Simulation summary

| Crystal | Symmetry | System | Functional | Remark | Theoretical band gap [eV] | measured |
|---|---|---|---|---|---|---|
| monoclinic SnHg5S3TeSe2 | #8 | - | HSE06 | - | 0.0 | - |
| TiCu5As | P4/mmm | - | HSE06 | - | 0.0 | - |
| monoclinic MgCdAgInS4 | #8 | [001]–[010] shear strain: +3.6% | HSEsol | - | 1.4 | - |
| tetragonal ordered Mg0.2Cd0.8O | #87 | [100] axis strained uniaxially by +2% | MS1 | doubtful: the gap is so narrow that the bands may be crossed or inverted | 0.1 | - |
| W5MoN6 | P3m1 | -1% biaxial strain in the (0001) plane | PBEsol+DMFT | - | 0.0 | - |
| trigonal Ag2CrS2F | #164 | ↑↑↓↓ spin order | M06-SX | - | 1.8 | - |
| tetragonal ScNbO4 | #115 | - | DD-RSH-CAM | - | 4.0 | ScNbO4 (monoclinic wolframite-type, P2/c): band gap = 4.8 eV (powder, UV-vis diffuse reflectance) |
| triclinic ordered MoOI0.5Cl3.5 | #1 | - | TPSSh | - | 1.2 | - |
| BaCaPb | Pnma | at 1 GPa | PBEsol | - | 0.2 | - |
| Sc2PtCu2 | I4/mmm | -2.4% uniaxial strain along [110], other dimensions held | vdW-DF-C09 | - | 0.0 | - |
| tetragonal Zr2RuGe2 | #127 | [110] axis strained uniaxially by -0.5% | HSE06 | - | 0.0 | - |
| tetragonal TiCdMg2 | #123 | - | PBEsol | - | 0.0 | - |
| Hf2TiSiC4 | P3m1 | P3m1 order with 20% unlike pairs | DSH | - | 1.5 | - |
| tetragonal ZrCoGa5 | #123 | same cell size and shape as LuCoGa5 | PBEsol+SOC | - | 0.0 | - |
| VPdAu | Pmmm | - | HSEsol | - | 0.0 | - |
| orthorhombic V6WFe | #38 | -0.5% (001) biaxial strain | HSE06 | - | 0.0 | - |
| HfTaVN3 | P3m1 | - | MS2 | - | 0.0 | - |
| monoclinic CH3F | #14 | at 4 gigapascals | evGW0@r²SCAN | doubtful: the cells may differ in a second way, such as a distortion that only some of them made, so their differences needn't come from the stated change | 11.7 | - |
| cubic BeSe2 | #205 | at 2 gigapascals | HSE06 | - | 1.6 | - |
| monoclinic Mg2Zn5STe6 | #8 | same cell size and shape as Mg2Cd5STe6 | HSE06 | - | 1.7 | - |
| MgCd4S3Te2 | R3m | on the lattice of MgZn4S3Te2 | r2SCAN | - | 0.8 | - |
| monoclinic C5FeO5 | #15 | at 2 gigapascals | r²SCAN+rVV10 | - | 3.7 | - |
| orthorhombic B7N3P3As | #44 | - | LDA | - | 0.4 | - |
| monoclinic Mg2Pd5Ag3Au2 | #8 | at 5 gigapascals | optB88-vdW | - | 0.0 | - |